First-principles data

With TM, we obtain for AsCLiO (space group Cmcm) a computed band gap of 1.88 eV.
Calculations on RbIrS2 (space group R-3m) with r²SCAN yield a computed band gap of 1.49 eV.
With PBE0, we obtain for AlN2Sc (space group R3m) a computed band gap of 4.89 eV.
Calculations on Se4Tl3V (space group I-43m) with DD-r²SCANH yield a computed band gap of 2.57 eV.
With r²SCAN50, we obtain for CdHg3ZnS5 (space group R3m) (at 0.5 GPa) a computed band gap of 3.36 eV.
With SCAN0, we obtain for HSY (space group P6_3/mmc) (biaxially strained by -1% in the (11-20) plane) a computed band gap of 3.84 eV.
With vdW-DF3-opt1, we obtain for CuHfIr (space group Cmcm) (biaxially strained by -1.6% in the (010) plane) a computed band gap of 0.00 eV.
Calculations on ε-Ti2N (space group P42/mnm) with HSE06 yield a computed band gap of 0.00 eV.
With SCAN+rVV10, we obtain for Bi2BrIS2 (space group Pmm2) a computed band gap of 1.38 eV.
With HSE06, we obtain for AlAs a computed band gap of 2.09 eV. When it is measured, the band gap is 2.16 eV (cubic, indirect).
With HSE12s+SOC, we obtain for GeNi2Ru2Si3Sr2 (space group C2) (biaxially strained by +0.75% in the (001) plane) a computed band gap of 0.00 eV.
Calculations on CsKMg4P4Rb2 (space group I4mm) (biaxially strained by +1% in the (100) plane) with PBE0 yield a computed band gap of 2.81 eV.
With HSE06, we obtain for HgLi2S2 (space group I4/mmm) a computed band gap of 1.82 eV.
Calculations on In3N2 (space group C2/m) with HSE06+D3(BJ) yield a computed band gap of 0.00 eV.
Calculations on AuIn2LaSi (space group Imm2) with WC yield a computed band gap of 0.00 eV.
Calculations on NbNi8V3 (space group Immm) (biaxially strained by +1% in the (001) plane) with rVV10 yield a computed band gap of 0.00 eV.
With LDA, we obtain for BNbTe (space group R-3m) a computed band gap of 0.00 eV.
With vdW-DF-cx, we obtain for As4Ga5Sb (space group R3m) (pressure: 3 GPa) a computed band gap of 0.00 eV.
Calculations on GeMg2O6Sn (space group C2/m) with r²SCAN-L yield a computed band gap of 2.64 eV.
With mTASK, we obtain for Th3N4 (space group R-3m) a computed band gap of 2.29 eV. In the lab, it shows a band gap of 1.7 eV.
Calculations on SeZn (+1.5% [001] uniaxial strain) with evGW0@PBEsol yield a computed band gap of 2.48 eV. In the lab, unstrained SeZn (sphalerite, F-43m) shows a band gap of 2.58 eV (at Γ).
With r²SCAN, we obtain for cinnabar-type CdTe (space group P3121) (+1% uniaxial strain along [1-100]) a computed band gap of 0.59 eV. In the lab, unstrained CdTe (phase not stated) shows a band gap of 1.5 eV (bulk crystal).
Calculations on AsB2Sb (space group R3m) (biaxially strained by +1.6% in the (0001) plane) with HSE06 yield a computed band gap of 1.36 eV.
Calculations on BiGe2SbSe6 (space group R3) with HSE12s yield a computed band gap of 0.73 eV.
With PBEsol+SOC, we obtain for MgY2Zn (space group P4/mmm) a computed band gap of 0.00 eV.
With SOGGA, we obtain for As2In2KORb (space group Cm) a computed band gap of 0.79 eV.
Calculations on Pd2ReTi3 (space group P4/mmm) with PBEsol yield a computed band gap of 0.00 eV.
Calculations on Al2CuNi (space group I-4m2) with rVV10 yield a computed band gap of 0.00 eV.
With HSE06, we obtain for V2W (space group C2/m) a computed band gap of 0.00 eV.
Calculations on Ba3CaO4 (space group Pm-3m) with HSE06 yield a computed band gap of 3.28 eV.
With PBEsol, we obtain for O6Ra2SbY (space group Fm-3m) a computed band gap of 3.61 eV.
With PBEsol, we obtain for Ag3Si (space group Pmm2) a computed band gap of 0.00 eV.